First-principles data

Task: estimate the SCAN result for CaOTeZn in P6_3mc, hexagonal.
Answer: calculated smallest direct gap 1.869 eV

Q: What does r²SCAN+D3(BJ)+SOC give for Hg3STe2 in Imm2, orthorhombic (remark: doubtful: the gap is so narrow that the bands may be crossed or inverted)?
A: The calculated smallest direct gap is 0.097 eV.

Task: estimate the HSE06 hybrid DFT result for AsInSeZn in R3m, rhombohedral.
Answer: calculated smallest direct gap 0.975 eV

Task: estimate the SCAN0 result for ordered Mg0.5Cd0.25Zn0.25O in P-4m2, tetragonal.
Answer: calculated smallest direct gap 3.861 eV

Q: What does PBEsol+U give for LiHgSBr in P3m1?
A: The calculated smallest direct gap is 0.352 eV.

Q: What does evGW@r²SCAN give for aluminum phosphide in P4_2/mnm, tetragonal (+3% biaxial (100) strain at constant perpendicular cell length)?
A: The calculated smallest direct gap is 2.784 eV.
Measurements on unstrained AlP (F-43m) find a smallest direct gap of 3.62 eV (experimental value from Madelung's handbook).

Task: estimate the HSE06 hybrid DFT result for C3Si2Ti in P3m1, trigonal (under 5 GPa).
Answer: calculated smallest direct gap 1.835 eV

Q: What does DD-PBE0 give for Br2PSbSr4 in I-4m2, tetragonal (under 2 GPa)?
A: The calculated smallest direct gap is 1.883 eV.